Compound; Space group; Case; experiment; Functional; Result
Hf3Se4Te2; C2/m, No. 12; at p = 0.5 GPa; -; r²SCAN+D3(BJ); "cell parameter a 14.54 Å; b 3.812 Å; c lattice constant 9.075 Å; ρ 7.619 g cm⁻³; nearest-neighbor distance averaged over all atoms 2.704 Å; shortest Te nearest-neighbour distance 2.869 Å"
SrGaTaO5; C2/c; -1.5% uniaxial strain along [010]; -; HSE06 hybrid DFT; "cell parameter a 7.001 Å; b 9.105 Å; c lattice constant 7.541 Å; ρ 6.356 g cm⁻³; nearest-neighbor distance averaged over all atoms 1.947 Å; shortest Ga nearest-neighbour distance 1.839 Å"
Cu2GeTe3; Imm2, No. 44; -0.5% strain applied along the [001] axis; "Cu2GeTe3 (Imm2): a = 4.212 Å (X-ray powder diffraction, on the paper's own axes); unstrained Cu2GeTe3 (phase not stated): density 5.92 g/cm³"; r2SCAN meta-GGA; "cell parameter a 4.298 Å; b 12.66 Å; c lattice constant 5.902 Å; ρ 6.022 g cm⁻³; nearest-neighbor distance averaged over all atoms 2.565 Å; shortest Ge nearest-neighbour distance 2.615 Å"
CoPdNi4; C2/m; -1.5% uniaxial strain along [100]; -; DFT (PBEsol); "cell parameter a 10.63 Å; b 2.546 Å; c lattice constant 5.086 Å; ρ 9.936 g cm⁻³; nearest-neighbor distance averaged over all atoms 2.451 Å; shortest Pd nearest-neighbour distance 2.537 Å"